{"compound": "Rb3ZnH5", "space_group": "I4/mcm", "method": "r2SCAN", "remark": "without LO-TO splitting", "maximum zone-center phonon frequency (no LO-TO splitting) [cm⁻¹]": 1541}
{"compound": "La2YScS6", "space_group": "P21/c", "method": "r2SCAN", "remark": "without LO-TO splitting", "maximum zone-center phonon frequency (no LO-TO splitting) [cm⁻¹]": 348}
{"compound": "CsLi2BS3", "space_group": "Pnma", "method": "r2SCAN", "remark": "without LO-TO splitting", "maximum zone-center phonon frequency (no LO-TO splitting) [cm⁻¹]": 876}
{"compound": "CaNb2O6", "space_group": "P-31m", "method": "r2SCAN", "remark": "has imaginary modes; without LO-TO splitting", "maximum zone-center phonon frequency (no LO-TO splitting) [cm⁻¹]": 735, "experimental value": "CaNb2O6 (Pbcn): highest zone-centre phonon 904 cm⁻¹ (powder, FT-Raman at room temperature)"}
{"compound": "LaSbF8", "space_group": "P21/m", "method": "r2SCAN", "remark": "without LO-TO splitting", "maximum zone-center phonon frequency (no LO-TO splitting) [cm⁻¹]": 693}
{"compound": "CaFe2O4-type BaDy2O4", "method": "r2SCAN", "remark": "without LO-TO splitting", "maximum zone-center phonon frequency (no LO-TO splitting) [cm⁻¹]": 578}
{"compound": "NbOF3", "space_group": "P212121", "method": "r2SCAN", "remark": "without LO-TO splitting", "maximum zone-center phonon frequency (no LO-TO splitting) [cm⁻¹]": 985}
{"compound": "calcite-type GaBO3", "space_group": "R-3c", "method": "r2SCAN", "remark": "without LO-TO splitting", "maximum zone-center phonon frequency (no LO-TO splitting) [cm⁻¹]": 1251}
{"compound": "Sr2CoIrO6", "space_group": "P-1", "method": "r²SCAN+U", "remark": "has imaginary modes; without LO-TO splitting", "maximum zone-center phonon frequency (no LO-TO splitting) [cm⁻¹]": 735}
{"compound": "AgAuGa2Te4", "space_group": "I-4", "method": "r²SCAN+rVV10", "remark": "without LO-TO splitting", "maximum zone-center phonon frequency (no LO-TO splitting) [cm⁻¹]": 204}
{"compound": "BaInO3", "space_group": "Pm-3m", "method": "r2SCAN", "remark": "has imaginary modes; without LO-TO splitting", "maximum zone-center phonon frequency (no LO-TO splitting) [cm⁻¹]": 595}
{"compound": "RbNdS2", "space_group": "R-3m", "method": "r²SCAN+rVV10", "remark": "without LO-TO splitting", "maximum zone-center phonon frequency (no LO-TO splitting) [cm⁻¹]": 263}